{"compound": "hexagonal close-packed Al", "measured": "Al (Fm-3m): volume 16.41 Å³/atom (diffraction)", "method": "EAM (force field)", "cell volume per atom [A^3/atom]": 17}
{"compound": "CdCaCl4", "space_group": "C2/m", "method": "SevenNet-0+D3(BJ) (machine-learned potential)", "cell volume per atom [A^3/atom]": 26}
{"compound": "NiTiSi", "space_group": "F-43m", "method": "TASK", "directional harmonic mean hole mass ⟨1/mh*⟩⁻¹ [m0]": 0.923}
{"compound": "ZnCdTi2C2Se2", "space_group": "Pmm2", "system": "1 + 1 superlattice", "method": "DFT-LDA", "cell volume per atom [A^3/atom]": 18}